Simulation summary

cubic zinc telluride (space group F-43m, #216) by PET-OMAD-S (machine-learned potential) => Voigt–Reuss–Hill shear modulus 23.38 GPa, E_Hill 60.52 GPa, stiffness matrix element C11 68.88 GPa, stiffness matrix element C12 39.17 GPa, stiffness matrix element C44 31.68 GPa, isotropic Poisson ratio (VRH) 0.294 [expt.: shear modulus = 23.5 GPa, Young's modulus = 61.1 GPa, C11 = 72.2 GPa (cubic), C12 = 40.7 GPa (cubic), C44 = 31.15 GPa (cubic, single crystal, 298 K), Poisson's ratio = 0.3 (isotropic average of measured elastic constants)]
beta-gallium(II) sulfide, lattice parameters set to GaSe values by PBE+D3(BJ) => Voigt–Reuss–Hill shear modulus 13.41 GPa, E_Hill 30.04 GPa, stiffness matrix element C11 76.01 GPa, stiffness matrix element C12 11.78 GPa, stiffness matrix element C13 -0.16 GPa [expt.: unstrained GaS (P63/mmc): C12 = 33 GPa (295 K, ultrasound), C13 = 14.3 GPa (single crystal); unstrained GaS (β, P63/mmc): C11 = 157 GPa (single crystal, Brillouin scattering)]
4H-silicon by DFT-LDA => Voigt–Reuss–Hill shear modulus 65.10 GPa, E_Hill 159.6 GPa, stiffness matrix element C11 192.8 GPa, stiffness matrix element C12 56.25 GPa, stiffness matrix element C13 40.44 GPa [expt.: Si (Fd-3m): shear modulus = 65.97 GPa (298 K, quasi-isotropic); Si (diamond, Fd-3m): Young's modulus = 160 GPa]
hexagonal NaSn2AsBr2 (space group P-6m2, #187) by SevenNet-l3i5 (machine-learned potential) => Voigt–Reuss–Hill shear modulus 8.14 GPa, E_Hill 22.18 GPa, stiffness matrix element C11 36.53 GPa, stiffness matrix element C12 20.06 GPa, stiffness matrix element C13 19.31 GPa, stiffness matrix element C33 55.27 GPa